Task: estimate the PBE result for CaHfO2F2 (R3m).
Answer: atomic volume 13 Å³ per atom

Task: estimate the HSE06@PBE result for the (11-20) face of norsethite BaMgC2O6 (R-3m) (10.1 Å film).
Answer: theoretical energy gap 5.9 eV

Q: What does PBEsol give for the (10-10) surface of C14 Be2Fe (P63/mmc) (7.2 Å film)?
A: The WF is 4.9 eV.

Task: estimate the r2SCAN result for the (010) surface of AlBP2 (Cm) (8.3 Å film).
Answer: WF 5.2 eV

Task: estimate the PBE result for Ti2SiTe6 (C2/m).
Answer: formation energy from the elements -0.4 eV/atom

Task: estimate the vdW-DF result for Mg replacing Hg in CaHgBi (F-43m) (1 in 8).
Answer: DOS near EF (about ±0.4 eV) 0.510 states/eV per atom

Q: What does MACE-MPA-0 (machine-learned potential) give for Co2Cu (C2/m)?
A: The formation energy from the elements is 0.1 eV/atom.

Task: estimate the PBEsol result for MgCd2C3N6 (C2/m).
Answer: mh* (harmonic average over directions) 0.869 m_0, Voigt–Reuss–Hill shear modulus 26.47 GPa, aggregate Young's modulus Y (VRH) 72.92 GPa, maximum zone-centre phonon frequency ω_max of the modelled cell 2073 cm-1, mixing enthalpy with respect to R-3m MgCN2 and R-3m CdCN2 3.400 meV per atom and ν (Hill average) 0.377

Task: estimate the PBE result for In substituting for Zn in MgZnO2 (P4/mmm) (under +3% of biaxial strain in the (001) plane, 1 in 8).
Answer: theoretical largest gap near EF 0.867 eV and theoretical HOMO-LUMO energy gap ΔEHL 0.000 eV
As measured, Mg0.5Zn0.5O (alloy) has a band gap of 4.5 eV (film, metastable solid solution).

Task: estimate the HSE06 result for Au replacing Cd in wurtzite CdS (P63mc) (1 in 18).
Answer: theoretical largest gap near EF 1.153 eV, theoretical HOMO-LUMO energy gap ΔEHL 0.671 eV, net μ_spin per cell 1 Bohr magnetons and largest on-site spin moment 0.274 Bohr magnetons
Measurements on undoped CdS (P63mc) find a band gap of 2.42 eV.

Q: What does HSEsol give for a sheet of W3Te2S4?
A: The theoretical energy gap is 2.1 eV.

Q: What does r2SCAN give for the (001) face of ZrTi4N5 (I4/m) (8.6 Å film)?
A: The DOS near EF (about ±0.2 eV) is 0.448 states/eV per atom.

Q: What does PBEsol give for the (0001) face of rhombohedral Bi (7.8 Å film) (remark: doubtful)?
A: The WF is 4.2 eV.
In experiments on Bi (R-3m), the work function is 4.32 eV (photoelectric).

Q: What does PBE give for Au replacing Cu in AlCu (P63/mmc) (25% Au)?
A: The DOS near EF (about ±0.4 eV) is 0.278 states/eV per atom.

Q: What does PBE give for tetragonal SrZrO3?
A: The atomic volume is 14 Å³ per atom.
Measurements on SrZrO3 (Pnma) find a volume of 13.79 Å³/atom (diffraction).

Q: What does SevenNet-0 (machine-learned potential) give for Ru2PAs (Pmn21)?
A: The softest optical mode frequency at q = 0 (negative if unstable) is 60.50 cm-1.

Task: estimate the HSE03 result for a sheet of ZrSn2SeS5 (remark: doubtful).
Answer: ionisation energy 6.9 eV

Task: estimate the PBE result for delta′-NbN (P63/mmc).
Answer: unit-cell edge length a 2.985 Å, unit-cell edge length c 5.571 Å, calculated density 8.261 g/cm3, mean nearest-neighbor separation 2.216 Å and smallest interatomic separation 2.216 Å
When NbN (P63/mmc) is measured, a = 2.97, c = 5.55 Å (δ'). When NbN (NaCl type, Fm-3m) is measured, the density is 8.4 g/cm³.

Task: estimate the PBEsol result for the (0001) face of D019 WIr3 (8.8 Å film).
Answer: WF 5.4 eV

Task: estimate the revPBE result for a (110) film of ScN (about 10 Å thick, with Ti for the outermost Sc).
Answer: DOS near EF (about ±0.2 eV) 0.392 states/eV per atom, spin polarisation near the Fermi level 48.07 % and largest on-site spin moment 0.526 Bohr magnetons

Q: What does PBE+D3(BJ) give for a sheet of Bi2Sb2STe5 (Pm) (3 layers)?
A: The mean nearest-neighbor separation is 2.939 Å, the height difference Δz between the highest and lowest atoms is 27.55 Å and the mean layer spacing is 10.02 Å.

Q: What does PBEsol give for Cd2PI (P3m1)?
A: The bulk modulus K is 28 GPa.

Task: estimate the PBE result for the (001) surface of beta-Ag2Te (P21/c) (15.5 Å film).
Answer: WF 4.2 eV

Q: What does PBE give for Y2In2Al3GaO12 (R3)?
A: The theoretical energy gap is 3.2 eV.

Q: What does PBE+D3(BJ) give for 2H-GaS?
A: The theoretical energy gap is 1.6 eV.
In the lab, it shows a band gap of 2.5 eV.

Task: estimate the HSE06@PBE result for a neutral missing S atom in B1 MgS (32-atom cell).
Answer: theoretical largest gap near EF 1.988 eV and theoretical HOMO-LUMO energy gap ΔEHL 1.988 eV

Q: What does PBE give for the (11-20) surface of HgZnTe2 (R3m) (9.1 Å film)?
A: The surface energy σ is 0.1 J m-2.

Q: What does PBE give for the (110) face of cubic LiI (12.8 Å film)?
A: The ionisation energy is 5.9 eV.
In experiments on LiI (Fm-3m), the ionisation energy is 7.3 eV (photoemission threshold).

Q: What does SevenNet-0+D3(BJ) (machine-learned potential) give for InBiTaSbO8 (Cm) (remark: doubtful: the cell and its end members may not have kept one structure)?
A: The mixing enthalpy with respect to Cm Bi2TaSbO8 and Cm In2TaSbO8 is 16.62 meV per atom.

Q: What does HSE06@PBE give for N replacing O (next to 2 Al and 2 Y) in YAlO3 (R32) (8.33% N)?
A: The theoretical largest gap near EF is 2.677 eV, the theoretical HOMO-LUMO energy gap ΔEHL is 2.063 eV, the net μ_spin per cell is 1 Bohr magnetons and the largest on-site spin moment is 0.250 Bohr magnetons.

Task: estimate the PBEsol result for Ru2CoNiSi8 (C2/m).
Answer: DOS near EF (about ±0.4 eV) 0.222 states/eV per atom

Task: estimate the PBE result for a neutral missing Ge atom in Co4GeSi3 (R3) (32-atom cell) (remark: doubtful: the moment doesn't fit the electron count, so bands are partly filled on this k-mesh).
Answer: net μ_spin per cell 3.69 Bohr magnetons and largest on-site spin moment 0.422 Bohr magnetons